{"compound": "AgCs₂F₆Sc", "space_group": "Fm-3m", "method": "DD-r2SCANH", "theoretical band gap [eV]": 8.11}
{"compound": "Rb2NbBr2I4", "space_group": "C2/m", "system": "+1.5% uniaxial strain along [100], other dimensions held", "method": "vdW-DF-cx", "density of states within about 0.2 eV of the Fermi level [states/eV per atom]": 1.004}
{"compound": "CTaTi₂", "space_group": "P6₃/mmc", "method": "DFT-PBEsol", "theoretical band gap [eV]": 0.00}
{"compound": "Zr6SiSb2", "space_group": "P-62m", "method": "DFT-HSE06", "density of states within about 0.2 eV of the Fermi level [states/eV per atom]": 0.271}
{"compound": "BaPb2Te3", "space_group": "P-3m1", "system": "-1% biaxial strain in the (0001) plane", "method": "DFT-r2SCAN", "hole mass (harmonic mean over directions) [m_e]": 0.303, "median energy of the optical transitions [eV]": 3.220, "energy relative to the unstrained cell [meV/atom]": 1.341, "mean in-plane stress, positive in tension [GPa]": -0.525}
{"compound": "YTiPt6", "space_group": "P4/mmm", "system": "+1.12% shear strain between [110] and [001]", "method": "DFT-PBEsol", "theoretical band gap [eV]": 0.00}
{"compound": "C₆H₉BF₃NO", "space_group": "P2₁/c", "method": "HSE06+D3(BJ)", "theoretical smallest direct gap [eV]": 5.040}
{"compound": "Ag₂CrCu₂Te₄", "space_group": "C2/m", "system": "constrained to the Na₂Cu₂CrTe₄ lattice", "method": "DFT-r2SCAN", "mean distance to the nearest neighbour [Å]": 2.695, "mean distance from the Ag site to its 14 nearest neighbours [Å]": 3.412}
{"compound": "calcite-type BInO₃", "system": "+2% uniaxial deformation along [1-100]", "measured": "unstrained BInO3 (R-3c): band gap 5.4 eV (powder)", "method": "GW (G0W0@PBE)", "theoretical band gap [eV]": 4.74}
{"compound": "Cu₂GeS₂Te₂Zn", "space_group": "C2", "method": "DFT-r2SCAN", "energy of formation [eV/atom]": -0.37}
{"compound": "Zr4P3O", "space_group": "Cmmm", "system": "+2.4% shear strain between [001] and [010]", "method": "MS-PBEl", "density of states within about 0.2 eV of the Fermi level [states/eV per atom]": 0.518, "energy relative to the unstrained cell [meV/atom]": 1.490, "shear stress [GPa]": 1.165}
{"compound": "AsIn₆N₃P₂", "space_group": "Pmm2", "method": "DFT-r2SCAN", "volume [Å³/atom]": 17.1}
{"compound": "Pd2Co3Ni2", "space_group": "R3m", "system": "-1% biaxial strain in the (11-20) plane", "method": "DFT-PBEsol", "strain normal to the (11-20) plane [%]": 0.792}
{"compound": "S₄TiW", "space_group": "P-6m2", "method": "HSE06+D3(BJ)", "density of states within about 0.2 eV of the Fermi level [states/eV per atom]": 0.141}
{"compound": "Cu2InGaTe4", "space_group": "Amm2", "method": "DFT-r2SCAN", "volume [Å³/atom]": 28.9}
{"compound": "BaLa₂Pt", "space_group": "R-3m", "method": "TM", "volume [Å³/atom]": 39.7}
{"compound": "BaCa2Zn2Ga2", "space_group": "R-3m", "method": "DFT-r2SCAN", "energy of formation [eV/atom]": -0.41}
{"compound": "orthorhombic Al₆Mn", "system": "under uniaxial strain of -2.25% in the [001] direction, other dimensions fixed", "method": "DFT (LDA)", "density of states within about 0.4 eV of the Fermi level [states/eV per atom]": 0.333}
{"compound": "Zr2Ru3PdSi2Ge", "space_group": "Amm2", "method": "PET-OMat-S (machine-learned potential)", "remark": "without LO-TO splitting", "top optical phonon [cm-1]": 390}
{"compound": "LuP₅Y₄", "space_group": "I4/m", "system": "+3% (001) biaxial strain, out-of-plane dimension fixed", "method": "DFT-PBEsol", "density of states within about 0.2 eV of the Fermi level [states/eV per atom]": 0.112, "energy relative to the unstrained cell [meV/atom]": 27.11, "mean in-plane stress, positive in tension [GPa]": 6.228}
{"compound": "Bi₂GeHg", "space_group": "I-42d", "system": "+1.6% uniaxial deformation along [110]", "method": "LAK", "density of states within about 0.2 eV of the Fermi level [states/eV per atom]": 0.140}
{"compound": "LaGa2", "space_group": "P6/mmm", "system": "-2.4% biaxial strain in the (11-20) plane", "measured": "unstrained LaGa2 (P6/mmm): volume 23.72 Å³/atom (293 K, diffraction)", "method": "DFT-r2SCAN", "volume [Å³/atom]": 23.0}
{"compound": "Hg₃MgS₂Se₂", "space_group": "R3m", "method": "DFT-PBEsol", "volume [Å³/atom]": 26.5}
{"compound": "Pt2AuSn4", "space_group": "R-3m", "system": "+2% biaxial strain in the (0001) plane", "method": "r2SCAN-L", "density of states within about 0.2 eV of the Fermi level [states/eV per atom]": 0.342}
{"compound": "Ta₄Ti₅V", "space_group": "P4/mmm", "method": "DFT-HSE06", "density of states within about 0.2 eV of the Fermi level [states/eV per atom]": 1.532}
{"compound": "NbW2S6", "space_group": "Cm", "method": "vdW-DF", "theoretical band gap [eV]": 0.00}
{"compound": "Mg₅S₂Te₄Zn", "space_group": "Cm", "method": "DFT-PBEsol", "volume [Å³/atom]": 28.5}
{"compound": "PbPd", "space_group": "Pnma", "method": "AM05", "density of states within about 0.4 eV of the Fermi level [states/eV per atom]": 0.368}
{"compound": "Hg₂S₄SeZn₃", "space_group": "I-4m2", "method": "Stillinger-Weber (force field)", "volume [Å³/atom]": 22.3}
{"compound": "ClFO₂", "space_group": "Cc", "method": "HSE06+D3", "theoretical band gap [eV]": 5.85}
{"compound": "ordered Ta₀.₅Nb₀.₅C", "space_group": "Cm", "method": "DFT-r2SCAN", "lattice constant a [Å]": 10.50, "lattice constant b [Å]": 3.168, "lattice constant c [Å]": 8.931, "density [g/cm³]": 11.04, "mean distance to the nearest neighbour [Å]": 2.224, "β of the conventional cell [°]": 115.1}
{"compound": "BiS₂", "space_group": "C2/m", "system": "+0.8% uniaxial deformation along [001]", "method": "r2SCAN+D3(BJ)", "volume [Å³/atom]": 24.1}